Calculated properties

When NbWPtAl5 [Pmm2, orthorhombic] is calculated with r²SCAN, the mean atomic volume is 15 A^3/atom. We ran BEEF-vdW on a Cd-on-Al substitution (site 2 of 2) in ordered Ga0.4Al0.6N [Imm2, orthorhombic] (on 1 of 15 sublattice sites) and found that its net magnetic moment of the simulation cell (spin only) is 0.998 Bohr magnetons and its maximum local spin moment is 0.124 Bohr magnetons. We ran HSE on the GdVO3 (100) surface [Pnma, orthorhombic] (5.6 Å thick film) (remark: not the ground state) and found that its net spin moment is 1.8 μB per atom. When the (11-20) surface of La2PdNiSb2 [P-6m2] (4.5 Å film) is calculated with PET-OMat-S (machine-learned potential), the specific surface energy is 0.9 J m⁻². When neutral Hf on the Ru site in HfRu3C [Pm-3m, cubic] (40-atom supercell, referenced to the pure elements) is calculated with r²SCAN, the formation energy is 1.2 eV. When a Cd-on-Ti substitution in L12 TiAl3 (on 1 of 8 sublattice sites) is calculated with DFT-LDA (remark: doubtful: it includes the strain energy of another functional's geometry), the ΔE_sub is 2.7 eV. When a Sb-on-Si substitution (site 3 of 3) in Ca4Au5Si3 [Cm, monoclinic] (on 1 of 9 sublattice sites) is calculated with GGA-PBEsol, the ΔE_sub is 0.0 eV. We ran r2SCAN+rVV10 on a Sb-on-vanadium substitution in MoVTe4 [P-3m1, trigonal] (on 1 of 6 sublattice sites) and found that its lattice constant a is 3.611 Å, its mean distance between the dopant and its 6 nearest neighbours is 2.977 Å and its relative variation of the volume per atom is 2.225 %. When the Cu2Ru3O8 (100) surface [C2/m, monoclinic] (4.7 Å thick film) is calculated with DFT-LDA, the work function is 5.5 eV. When Rh4NiIn5 [P4/mmm, tetragonal] is calculated with HSEsol, the N(E) within ~0.2 eV of E_F is 0.294 states/eV per atom. We ran r2SCAN+rVV10 on a neutral Se monovacancy (3-fold site) in Co5Se8 [I-4m2, tetragonal] (26-site supercell, μ_Co at the Co-rich limit) (remark: doubtful: it includes the strain energy of another functional's geometry) and found that its formation energy is 1.9 eV. When an Ir-on-Co substitution in AuCoS2 [P63/mmc, hexagonal] (on 1 of 8 sublattice sites) is calculated with r²SCAN, the ΔE_sub is 0.2 eV. When the MgRhSb (110) surface [F-43m, cubic] (8.7 Å thick film) is calculated with HSE, the calculated E_gap is 0.0 eV. We ran mBEEF on an Ir-on-Zn substitution (site 2 of 2) in α-Zn3V2O8 (on 1 of 6 sublattice sites) and found that its net magnetic moment of the simulation cell (spin only) is 1 Bohr magnetons and its maximum local spin moment is 0.468 Bohr magnetons. When the (110) surface of LiPdH [P4/mmm] (9.7 Å film) is calculated with GGA-PBEsol, the N(E) within ~0.2 eV of E_F is 0.181 states/eV per atom. When undoped MgSe (zinc blende, F-43m) is measured, the band gap is 4.05 eV (300 K). When a Cr-on-Mg substitution in zinc-blende MgSe [F-43m, cubic] (doped with 12.5% chromium) is calculated with HSE (remark: doubtful: differences from other cells or methods may come from unequal k-meshes, smearings or other settings), the calculated max. energy gap near E_F is 0.966 eV and the calculated energy of the lowest unoccupied state relative to the highest occupied state is 0.966 eV. We ran GGA-PBEsol on a neutral O monovacancy in LaAuOS [Cmme, orthorhombic] (32-atom supercell, referenced to the pure elements) and found that its formation energy is 6.0 eV. When bulk BaMgF4 (Cmc21) is measured, the optical gap is 9.5 eV (absorption onset from transmission and excitation spectra). We ran HSE on the BaMgF4 (010) surface [Cmc21, orthorhombic] (21.9 Å thick film) and found that its calculated direct band gap is 8.599 eV. We ran BLYP on a Li-on-Cu substitution in a sheet of CuGeO3 (on 1 of 6 sublattice sites) (remark: doubtful: it includes the strain energy of another functional's geometry) and found that its ΔE_sub is -2.6 eV. We ran mBEEF on MgSc2In [Cmcm] and found that its N(E) within ~0.4 eV of E_F is 0.722 states/eV per atom. When a sheet of HfSn2Se6 [R-3] (1 layer) is calculated with HSE06+D3, the mean nearest-neighbor separation is 2.694 Å, the vertical height h between the lowest and highest atoms is 3.129 Å and the lattice constant a is 6.590 Å. We ran HSE on neutral Mo on the Cu site in TiMoCu [P4/nmm, tetragonal] (24 atoms/cell) and found that its N(E) within ~0.4 eV of E_F is 0.442 states/eV per atom. We ran r²SCAN on Sb substituting for Ge (site 2 of 2) in BaCaRh2Ge2 [P4mm] (1 in 8) (remark: doubtful: the average over energy may be far from the value at the Fermi level itself, and can even change the other way) and found that its N(E) within ~0.4 eV of E_F is 0.491 states/eV per atom. When the Sr2SbBr (110) surface [I41/amd, tetragonal] (9.2 Å thick film) is calculated with HSE, the calculated direct band gap is 1.475 eV.